Computed values

According to DFT-r2SCAN, Ta₃NbRu₄ (Pmmm) (at 6 GPa) has a lattice constant a of 3.033 Å, a lattice constant b of 6.067 Å, a lattice constant c of 6.744 Å, a density of 13.91 g/cm³, a mean distance to the nearest neighbour of 2.695 Å and a shortest distance from Nb to its first shell of neighbours of 2.799 Å.

According to DFT-PBE, InBSbAs (P3m1) has a formation energy of 0.24 eV per atom.

At the SCAN level, Si2N2O (Cmc21) (at 16 GPa) shows a volume of 10.3 Å³ per atom. Experimentally, Si2N2O (Cmc21) at ambient pressure has a volume of 11.70 Å³/atom (diffraction).

According to WC, LuYCo₄ (F4̄3m) (ferromagnetic) has a magnetic moment of 0.62 μB per atom.